Computed values

LaMnFeCrN4 (space group P1); r²SCAN; site magnetic moment (max.): 3.33 Bohr magnetons; μ$_{0M}$: 0.01 T; abs(P(E$_{F}$)): 12 %
PtSiO4 (space group I41md); HSE06; theoretical energy band gap: 3.13 eV
MgVO$_{2}$(1 0 0) surface (space group I4$_{1}$/amd); r²SCAN; ionization potential (IP): 1.66 eV
Nb$_{3}$F$_{2}$ (space group C2/m), no spin; r²SCAN; crystal density: 6.95 g cm⁻³; cohesion energy: 5.83 eV/atom; density of states at the Fermi energy: 0.506 per eV per atom
Ge3As2Se3 (space group P2); r2SCAN+rVV10; crystal density: 4.87 g cm⁻³; energy above the lowest-energy combination of other phases: 16 meV/atom; cohesion energy: 3.50 eV/atom
SrMg$_{2}$Fe$_{2}$Cu$_{2}$P$_{4}$ (space group I4mm); PBEsol; net magnetic moment μ: 0.00 μB/atom
ScMgCCl(10$\bar{1}$0) surface (space group P6$_{3}$mc); r²SCAN; E$_{surf}$: 0.98 J/m^2
BiPa$_{2}$S$_{6}$ (space group P$\bar{6}$2m), no spin; r2SCAN+rVV10; crystal density: 7.77 g cm⁻³; cohesion energy: 5.20 eV/atom; density of states at the Fermi energy: 0.599 per eV per atom
MgFe$_{4}$O$_{5}$ (space group C2/m); r2SCAN+U; shear modulus: 71 GPa; Young's modulus (Y): 186 GPa
GaSnTaS$_{5}$ (space group P3m1); r2SCAN+rVV10 (remark: the magnetic order is undecided); net magnetic moment μ: 0.09 μB/atom
Cu$_{2}$SnTaTe$_{5}$ (space group C2); r2SCAN+rVV10; crystal density: 6.24 g cm⁻³; energy above the lowest-energy combination of other phases: 116 meV/atom; cohesion energy: 3.80 eV/atom; density of states at the Fermi energy: 0.05 per eV per atom
Ca$_{2}$SnSiTe$_{6}$ (space group C2/m); r²SCAN; crystal density: 4.54 g cm⁻³; energy above the lowest-energy combination of other phases: 160 meV/atom; cohesion energy: 3.28 eV/atom
Z-phase CrNbN; PBEsol; net magnetic moment μ: 0.00 μB/atom
Ni$_{2}$MoSe$_{5}$ (space group P3m1); r2SCAN+rVV10 (remark: the magnetic order is undecided); net magnetic moment μ: 0.03 μB/atom
TcRu$_{3}$ (space group Pmmn); r²SCAN; theoretical energy band gap: 0.00 eV
Sr$_{3}$Al$_{5}$P (space group Pmmn); r²SCAN; formation energy: -0.45 eV/atom
TaWS5 (space group P21/m), no spin; r2SCAN+rVV10; formation energy: -0.91 eV/atom
Y$_{2}$IrO$_{5}$ (space group P$\bar{1}$); r²SCAN; crystal density: 6.99 g cm⁻³; energy above the lowest-energy combination of other phases: 52 meV/atom; cohesion energy: 6.44 eV/atom
Cs(O$_{2}$)$_{2}$Cl (space group I4/mmm); r2SCAN, for its lowest face; specific surface energy: 0.03 J/m^2
AgIrS2 (space group P21/m); G0W0@r2SCAN; smallest direct quasiparticle gap from G0W0 on top of r2SCAN: 1.77 eV; r2SCAN-based G0W0 direct–fundamental gap difference: 0.23 eV
Sr$_{2}$Mn$_{2}$Co$_{4}$Ni$_{4}$Be$_{3}$Si$_{3}$As$_{4}$ (space group I4/mmm); r²SCAN; net magnetic moment μ: 0.00 μB/atom
Cr(OH)Cl2·H2O (space group I41); r2SCAN+U (remark: not an altermagnet); spin polarisation of the current along its most favourable direction: 0.00 %; largest altermagnetic splitting between spin-up and spin-down bands: 0.00 eV; average altermagnetic spin splitting: 0.000 eV
Y6Co13Cu5 (space group R-3m), double counting: fixed, bands: r2scan, kelvin: 600; r2SCAN+DMFT at 600 K with a fixed double counting, paramagnetic; band gap of the paramagnetic state from DMFT: 0.0 eV; max. long-lived local moment m$_{z}$ (DMFT, PM phase): 0.47 Bohr magnetons; highest DMFT-calculated instantaneous local moment along the quantization axis: 1.45 Bohr magnetons
zinc-blende cadmium(II) selenide; r2SCAN+rVV10; V/N: 28.4 A^3/atom [experiment: CdSe (P63mc): volume 28.05 Å³/atom (diffraction)]
Ti$_{3}$Mn$_{5}$Al (space group C2/m); r²SCAN; formation energy: -0.17 eV/atom
CaNi4O8 (space group F-43m), no spin; r²SCAN; crystal density: 4.72 g cm⁻³; cohesion energy: 4.55 eV/atom; density of states at the Fermi energy: 1.106 per eV per atom
Zn$_{2}$TiTe$_{4}$ (space group P2$_{1}$/m); r2SCAN+rVV10; net magnetic moment μ: 0.00 μB/atom
1T-titanium(IV) telluride; rev-vdW-DF2; formation energy: -0.71 eV/atom [experiment: formation enthalpy -50.9 kcal/mol, or -0.736 eV/atom]
PmScSiO5 (space group C2/c); r²SCAN; crystal density: 4.65 g cm⁻³; energy above the lowest-energy combination of other phases: 72 meV/atom
YFeO$_{2}$(AsO$_{4}$) (space group P$\bar{1}$); r2SCAN+U+rVV10; formation energy: -2.14 eV/atom
AlAsO4 (space group P3121); r²SCAN; bulk modulus B: 35 GPa [experiment: bulk modulus 36 GPa (low-quartz type, single crystal, single-crystal X-ray diffraction in diamond-anvil cell)]
La$_{2}$TbTiO$_{6}$ (space group Pmc2$_{1}$); r2SCAN+U; V/N: 14.1 A^3/atom